First-principles data

## Sn₂ZnSr₂OS₆ (P4̄2₁m)
DFT (r2SCAN) results
E_coh: 4.09 eV/atom

## CuHg(SeO3)2 (P21/c)
MS2 results
unit cell dimension a: 7.567 Å
unit cell dimension b: 10.615 Å
lattice parameter c: 7.463 Å
angle β between lattice vectors a and c: 94.68 deg

## K₄GeP₄S₁₂ (C2/c)
DFT (r2SCAN) results
formation energy: -0.79 eV/atom

## zinc-blende ZnSe
PBE+D3 results
Γ-point TO mode frequency: 208 cm-1
experiment: zone-centre TO phonon = 206 cm⁻¹ (zincblende, 300 K)

## orthorhombic caesium lead bromide
revPBE+D3 results
atomic volume: 40.8 Å^3/atom
experiment: volume = 39.66 Å³/atom (293 K, diffraction)

## spinel cobalt(II) chromite
BEEF-vdW results
Co spin moment: 2.31 μ_B
Cr spin moment: 2.42 μ_B

## ZnSO₄·7H₂O (P2₁2₁2₁)
AM05 results
unit cell dimension a: 6.717 Å
unit cell dimension b: 11.914 Å
lattice parameter c: 12.139 Å

## gamma-caesium lead iodide (Pnma)
rVV10 results
remark: it relaxed far from the starting structure
unit cell dimension a: 9.255 Å
unit cell dimension b: 12.562 Å
lattice parameter c: 8.120 Å
experiment: a = 10.45, b = 4.796, c = 17.76 Å (295 K, diffraction, on the paper's own axes)

## magnesium dibromide (P3̄m1)
PET-MAD (a learned potential that was trained on r2SCAN), at its own relaxed structure and not DFT's results
atomic volume: 28.1 Å^3/atom

## B1 baria, r2SCAN-optimized structure
G₀W₀@r2SCAN results
theoretical VBM–CBM gap: 3.85 eV
experiment: band gap = 3.95 eV

## Cu3PS4 (Pmn21), on the r2SCAN structure
HISS results
theoretical VBM–CBM gap: 2.72 eV

## Ba2V2Te2O11 (P21/m)
B3LYP results
theoretical smallest direct gap: 5.02 eV

## scheelite-type calcium molybdenum oxide (I4₁/a)
PBEsol, Reuss's bound at 300 K, on the crystal relaxed again in that results
K_0: 76 GPa
experiment: bulk modulus = 83 GPa

## zinc-blende indium monophosphide
HSEsol results
atomic volume: 25.1 Å^3/atom
experiment: volume = 25.27 Å³/atom (diffraction)

## Cu2CoSnS4 (I-42m)
HSEsol results
theoretical VBM–CBM gap: 1.69 eV

## sodium trifluoromanganate (Pnma)
LAK results
remark: in its own antiferromagnetic order
net magnetization: 0.00 μ_B/atom